According to optB88-vdW, W<sub>2</sub>Mo(001) in I4/mmm (18.9 Å thin film) has a WF of 4.40 eV. According to GGA-PBE, a neutral vacancy on the O sublattice (V<sub>O</sub>) (next to 4 Zn) in MgCdZn<sub>2</sub>O<sub>4</sub> in P3m1 (32-atom supercell, referenced to the pure elements) (remark: doubtful: it includes the strain energy of another functional's geometry) has a defect formation energy of 3.57 eV. According to PET-OMat-S (machine-learned potential), AuCuSn<sub>8</sub> in C222 has a G<sub>H</sub> of 10.60 GPa and a Young's modulus (Voigt–Reuss–Hill average) of 29.59 GPa. According to PBE+D3(BJ), a freestanding sheet of BiSbGa<sub>2</sub>Te<sub>6</sub> in Pm (layer count 2) has a mean NN distance of 2.703 angstrom, a height difference Δz between the highest and lowest atoms of 19.18 angstrom and an average layer-to-layer distance of 10.90 angstrom. At the r²SCAN level, WAl<sub>5</sub>(10-10) in P6<sub>3</sub>22 (8.5 Å thin film) shows a N(E) within ~0.2 eV of E<sub>F</sub> of 0.455 states/eV per atom. According to WC, N substituting for O (6-fold site) in Na3In2CoO6 in C2/m (16.7% N) has a computed maximum gap around the Fermi energy of 0.352 eV and a computed occupied-unoccupied gap of 0.000 eV. At the PBE+D3+U level, Cd<sub>2</sub>ZnSeTe<sub>2</sub> in Imm2 shows a computed energy gap of 0.84 eV. According to GGA-PBE, tetragonal hafnium dioxide(100) (3.6 Å thin film) has a surface energy of 0.84 J/m². According to MACE-MPA-0 (machine-learned potential), K<sub>4</sub>Zn<sub>3</sub>CdO<sub>6</sub> in P1 has a K<sub>0</sub> of 58 GPa. At the revTPSS level, Ni incorporated on the Al sublattice (Ni<sub>Al</sub>) in RhAl<sub>2</sub> in Fm-3m (substitution level 1/16) (remark: doubtful) shows a N(E) within ~0.4 eV of E<sub>F</sub> of 0.497 states/eV per atom. At the MACE-MPA-0 (machine-learned potential) level, Ta<sub>2</sub>Mo<sub>3</sub> in Fmmm (remark: without LO-TO splitting) shows a highest optical phonon frequency at Γ of 237 1/cm. According to PBEsol+D3(BJ), GaAl<sub>5</sub>P<sub>2</sub>As<sub>4</sub>(010) in Cm (18.0 Å thin film) has an ionization potential (IP) of 5.31 eV. At the HSE06@PBE level, AIS(110) in Pna2<sub>1</sub> (10.6 Å thin film) shows a computed minimum direct band gap of 1.821 eV. Experiment gives bulk AgInS2 (Pna21) a band gap of 1.98 eV (300 K, polarized electroreflectance). According to GGA-PBEsol, Cd<sub>4</sub>HgTe<sub>5</sub> in Imm2 has a Debye temperature from elastic constants of 154.9 K. According to RPBE+D3, a neutral vacancy on the C sublattice (V<sub>C</sub>) in a sheet of germanium carbide (cell size N<sub>atoms</sub> = 32) (remark: doubtful) has a net spin magnetisation per cell of 0.500 μB and a largest single-site spin moment (m<sub>max</sub>) of 0.065 μB. At the rev-vdW-DF2 level, a freestanding sheet of α-germanium monoselenide in Pnma (1 layer thick) shows a mean NN distance of 2.539 angstrom, a height difference Δz between the highest and lowest atoms of 2.604 angstrom, a cell length a of 3.958 angstrom and a unit-cell parameter b of 4.230 angstrom. At the GGA-PBEsol level, ScInGaN<sub>3</sub> in P3m1 shows a formation energy of -0.67 eV/atom. At the GFN1-xTB (tight binding) level, InGa<sub>4</sub>AlN<sub>6</sub> in P3 shows a G<sub>H</sub> of 45.88 GPa, a Young's modulus (Voigt–Reuss–Hill average) of 118.6 GPa, a maximum zone-centre phonon frequency ω<sub>max</sub> of the modelled cell of 521.4 1/cm, a ΔE<sub>mix</sub> vs. P31m Ga<sub>5</sub>AlN<sub>6</sub> and P31m In<sub>5</sub>AlN<sub>6</sub> of -43.70 meV atom⁻¹, a Voigt-Reuss-Hill Poisson ratio ν<sub>VRH</sub> of 0.293 and a Vickers hardness predicted by an empirical model of 6.927 GPa. According to PBE0@PBE, the (110) surface of 3C-SiC in F-43m (9.2 Å film, hydrogen-capped) has a computed minimum direct band gap of 3.629 eV. Experiment gives bulk SiC (cubic, F-43m) a smallest direct gap of 6.0 eV (300 K). According to GGA-PBE, KNaPd<sub>4</sub>O<sub>6</sub> in R3m has a crystal density of 4.917 g/cm^3, a mean NN distance of 2.131 angstrom, a cell length a of 6.195 angstrom, a length of lattice vector c of 17.79 angstrom, an avg. distance from K to its 6 NNs of 2.667 angstrom and an avg. distance from Na to its 6 NNs of 2.622 angstrom. At the HSE level, GeSb<sub>2</sub>Se<sub>2</sub>Te<sub>2</sub> in R3m shows a computed energy gap of 0.56 eV. At the MACE-MPA-0 (machine-learned potential) level, Zn<sub>2</sub>GeSiN<sub>4</sub> in Pc shows a G<sub>H</sub> of 100.8 GPa and a Young's modulus (Voigt–Reuss–Hill average) of 254.9 GPa. According to GGA-PBEsol, neutral Mo on the W site (Mo<sub>W</sub>) in WMo<sub>3</sub>N<sub>4</sub> in P-3m1 (cell size N<sub>atoms</sub> = 32) has an average displacement of first-nearest-neighbor atoms away from the defect site of 0.007 angstrom and a largest displacement of a host atom of 0.009 angstrom. According to GGA-PBE, B incorporated on the N sublattice (B<sub>N</sub>) (next to 3 Mo and 3 Ti) in TiMo<sub>3</sub>N<sub>4</sub> in P-3m1 (biaxial ε<sub>∥</sub> = +2% on (0001), 25% B) has a N(E) within ~0.4 eV of E<sub>F</sub> of 0.482 states/eV per atom. At the LDA level, a neutral vacancy on the Br sublattice (V<sub>Br</sub>) (site 1 of 2) in lead dibromide in P6<sub>3</sub>mc (cell size N<sub>atoms</sub> = 24) (remark: doubtful: the moment doesn't fit the electron count, so bands are partly filled on this k-mesh) shows a net spin magnetisation per cell of 0.783 μB and a largest single-site spin moment (m<sub>max</sub>) of 0.224 μB. At the GGA-PBE level, MoWO<sub>6</sub> in P4mm (remark: doubtful: the cell and its end members may not have kept one structure) shows a ΔE<sub>mix</sub> vs. P4/nmm WO<sub>3</sub> and P4/nmm MoO<sub>3</sub> of 4.042 meV atom⁻¹. At the PET-OMat-S (machine-learned potential) level, Pd5Cu2 in C2/m shows a formation energy of -0.07 eV/atom. At the GGA-PBEsol level, a neutral C vacancy in alpha-CTa2 in P-3m1 (27-atom cell, C-rich) shows a defect formation energy of 3.40 eV. At the optB86b-vdW level, zinc-blende gallium(III) nitride(110) in F-43m (20.7 Å thin film) shows an ionization potential (IP) of 5.97 eV. Experiment gives GaN (P63mc) an ionisation energy of 7.5 eV (p-type; sum of electron affinity and band gap). At the HSE level, a sheet of GeBiSbTe4 in R3m (1 layer) (remark: doubtful) shows an ionization potential (IP) of 4.67 eV. At the LDA level, titanium monosilicide in Cmmm shows a N(E) within ~0.2 eV of E<sub>F</sub> of 0.551 states/eV per atom. At the GGA-PBEsol level, the neutral H interstitial (H<sub>i</sub>) in normal spinel magnesium orthostannate (cell size N<sub>atoms</sub> = 28) shows a largest displacement of a host atom of 0.269 angstrom.